First-principles data

Q: What does r2SCAN+rVV10 give for BaIn$_2$ThCl$_8$ [Pmmm]?
A: The electrons per atom (filled shells, Th 5f) is 0.6, the band centre from the valence band top (filled shells, Th 5f) is -2.91 eV, the electrons per atom (filled shells, Cl 3p) is 5.5 and the band centre from the valence band top (filled shells, Cl 3p) is -3.05 eV.

Q: What does r²SCAN give for MgRu3Si2 [P4/mmm]?
A: The states at the Fermi level per eV per atom of its element (Ru 4d) is 1.14 and the states at the Fermi level per eV per atom of its element (Si 3p) is 0.13.

Q: What does r²SCAN give for ScIrZn [P-62m]?
A: The quadrupole coupling size (Zn) is 16.4 MHz and the highest NQR line (Zn) is 4.52 MHz.

Task: estimate the r2SCAN + spin-orbit coupling result for MoO$_3$-II.
Answer: r2SCAN gap with the coupling 2.33 eV
As measured, MoO3 (Pnma) has a band gap of 2.8 eV (powder, diffuse reflectance).